First-principles data

Crystal	Space group	Theory	Remark	Calculated band gap [eV]	experiment
LaNi₂	Cmmm	r2SCAN	-	0.00	LaNi2 (phase not stated): band gap = 0 eV (a metal, no gap)
TiBi	P6₃/mmc	r2SCAN	-	0.00	-
CsRb2(BH4)3	Imm2	PBE0	-	7.59	-
CsZnBr₃	R3m	HSE06	-	4.17	-
PdBrCl	P2₁	rev-vdW-DF2	-	0.38	-
LaOs2B2	Fddd	r²SCAN+rVV10	-	0.00	-
Cs₂GeS₃	C2/m	HSE06	-	3.55	-
BePdS₂	P4̄m2	r2SCAN	-	0.30	-
Li₂GaBO₄	I4̄	HSE06	-	6.58	-
CsCuIn₂S₄	I4̄m2	r²SCAN+rVV10	-	0.78	-
PdO2	Pnnm	HSE06	-	1.40	-
DyCl₃	C2/m	HSE06	4f levels left out	5.96	-
Ca₂ZnPN	P4/mmm	HSE06	-	0.00	-
vacancy-ordered double perovskite Cs₂PtCl₆	-	r2SCAN	-	2.29	optical gap = 2.16 eV (powder)
TeCl	C2/m	HSE06	-	1.54	-
BiCdO₂I	I4mm	HSE06	-	2.46	BiCdO2I (alloy, I4/mmm): band gap = 2.52 eV (nanostructure, optical absorption edge)